- Ba₃GeO (space group Imma, No. 74): HISS+SOC volume 30.8 Å3/atom
- PbTi₂SnO₆ (space group Amm2, No. 38), biaxially strained by +2.4% in the (001) plane: DFT-PBEsol volume 12.8 Å3/atom
- PbTi2O5 (space group Pmmn), at 6 GPa: GFN1-xTB (tight binding) volume 10.2 Å3/atom
- MgTl₂SiTe₄ (space group I4̄2m, No. 121), -3% uniaxial strain parallel to [100]: DFT-r2SCAN volume 32.1 Å3/atom
- TaRhNi₂ (space group P4/mmm, No. 123): DFT-r2SCAN volume 12.9 Å3/atom
- RbKH₂I₄ (space group I222, No. 23): MACE-MPA-0 (machine-learned potential) volume 38.0 Å3/atom
- Cu2CdGeS2Se2 (space group C2): PET-OMAD-S (machine-learned potential) volume 20.9 Å3/atom
- K₂MgH₃F (space group Immm, No. 71), P = 4.5 GPa: DFT-r2SCAN volume 13.8 Å3/atom
- Bi₂S₂Se (space group R3̄m, No. 166): r2SCAN+D3(BJ) volume 27.1 Å3/atom
- alpha-cristobalite SiO2 (space group P41212), +3% uniaxial strain along [001]: non-SCC DFTB (tight binding) volume 14.0 Å3/atom; vs measured: unstrained SiO2 (P41212): volume = 14.27 Å³/atom (diffraction)
- HfZr3V4N4 (space group I4mm): r2SCAN+SOC volume 12.7 Å3/atom
- Zn₂Cd₃SSe₄ (space group Imm2, No. 44): DFT-r2SCAN volume 25.6 Å3/atom